First-principles data

According to r²SCAN, orthorhombic SrGaSn5 (space group No. 36) has a volume of 30.2 Å³/atom.

At the r²SCAN level, orthorhombic Al4Ge3 (space group No. 58) shows a volume of 21.8 Å³/atom.

According to r²SCAN, cubic Cr3Ru2Al8 (space group No. 217) has a volume of 14.6 Å³/atom.

According to r²SCAN+U, rhombohedral CoFe2In3GaO10 (space group No. 160) has a volume of 11.8 Å³/atom.

According to r²SCAN+rVV10, Zn3HfS5 (space group Pm) has a volume of 20.5 Å³/atom.

At the r²SCAN level, trigonal ZnZrN (space group No. 143) shows a volume of 13.1 Å³/atom.

According to r²SCAN, orthorhombic InTa3N6 (space group No. 61) has a volume of 12.4 Å³/atom.

At the r²SCAN level, monoclinic FeScGaAlN4 (space group No. 8) shows a volume of 11.2 Å³/atom.

At the r²SCAN level, Sc6Fe16Si7 (space group I4/mmm) shows a volume of 13.7 Å³/atom.

At the r²SCAN+U level, FeGaRh2O6 (space group R3) shows a volume of 10.3 Å³/atom.

According to r²SCAN, orthorhombic ScSi3 (space group No. 74) has a volume of 18.0 Å³/atom.

At the r²SCAN level, orthorhombic Na5Ni5Al8O24 (space group No. 38) shows a volume of 10.4 Å³/atom.

According to r²SCAN, Li5Fe3Co2RuAs6 (space group Pmm2) has a volume of 16.2 Å³/atom.

At the r²SCAN level, monoclinic NaLiTi3(CN2)3N2 (space group No. 8) shows a volume of 10.9 Å³/atom.

When AlBO3 (R-3c) is measured, the volume is 7.91 Å³/atom (diffraction). At the r²SCAN level, AlBO3 (space group C2/c) shows a volume of 11.0 Å³/atom.

At the r²SCAN level, rhombohedral ordered Cs0.5Rb0.5Au (space group No. 166) shows a volume of 45.0 Å³/atom.